Simulation summary

formula & space group & functional & remark & formation energy [eV/atom] & expt. \\
\hline
Rh4Pt5 & I4/mmm & r2SCAN & - & -0.02 & - \\
U2Ir2Sn & P4/mbm & PET-OMat-S (machine-learned potential) & - & -0.54 & - \\
Pt$_{3}$Ti$_{2}$Zn$_{2}$ & #166 & OFR2 & doubtful: it includes the strain energy of another functional's geometry & -0.72 & - \\
AsCu$_{4}$ & #87 & HSE06 & doubtful: it includes the strain energy of another functional's geometry & -0.01 & - \\
CoPd$_{2}$Ti$_{3}$ & #123 & MACE-MPA-0 (machine-learned potential) & - & -0.48 & - \\
B$_{6}$CrHf$_{2}$ & #191 & PBEsol & - & -0.78 & - \\
Br$_{3}$Ca$_{2}$CdSb & #123 & PBEsol & - & -1.39 & - \\
AlHf$_{2}$Ni$_{2}$Sb & #122 & WC & doubtful: it includes the strain energy of another functional's geometry & -0.67 & - \\
AgPd$_{2}$Sb & #225 & PBEsol & - & -0.31 & - \\
CsHO & Pnma & r2SCAN+rVV10 & - & -1.47 & CsHO (Cmcm): formation enthalpy = -417.2 kJ/mol, or -1.441 eV/atom (298 K) \\
BCaRu & #129 & r2SCAN & - & -0.36 & - \\
BiRu$_{2}$Sc & #225 & rev-vdW-DF2 & doubtful: it includes the strain energy of another functional's geometry & -0.27 & - \\
Al$_{2}$Ga$_{2}$PSb$_{3}$ & #38 & MACE-MPA-0 (machine-learned potential) & - & -0.21 & - \\
Ho2O3 & P-3m1 & PBEsol & not the ground state & -3.43 & Ho2O3 (Ia-3): formation enthalpy = -1881 kJ/mol, or -3.899 eV/atom (powder, 298 K, combustion calorimetry) \\
AlMo$_{3}$V$_{3}$ & #2 & PBEsol & - & -0.12 & - \\
W3Cr2 & P4/mmm & TM & doubtful: it includes the strain energy of another functional's geometry & 0.06 & - \\
Co4Cu5 & I4/mmm & MACE-MPA-0 (machine-learned potential) & - & 0.15 & - \\
Cu$_{4}$MgY & #216 & PBEsol & - & -0.24 & - \\
Ba$_{2}$FeNbO$_{6}$ & #225 & LDA & not the ground state; doubtful: it includes the strain energy of another functional's geometry & -3.00 & - \\
As$_{2}$SiTi$_{3}$Zr$_{3}$ & #189 & LDA & doubtful: it includes the strain energy of another functional's geometry & -1.04 & - \\
Mg4Cd4S4Te3Se & I4/mmm & HSE06 & - & -0.82 & - \\
SrMgIrO6 & P312 & HSE06 & doubtful: it includes the strain energy of another functional's geometry & -1.31 & - \\
Ba$_{3}$Cu$_{2}$O$_{6}$Sr & #5 & PBEsol & doubtful: it relaxed to a cell whose proportions differ from the given one's by over 8% & -2.10 & - \\
F$_{6}$GaInMn & #149 & r2SCAN+rVV10 & doubtful: it includes the strain energy of another functional's geometry & -2.65 & - \\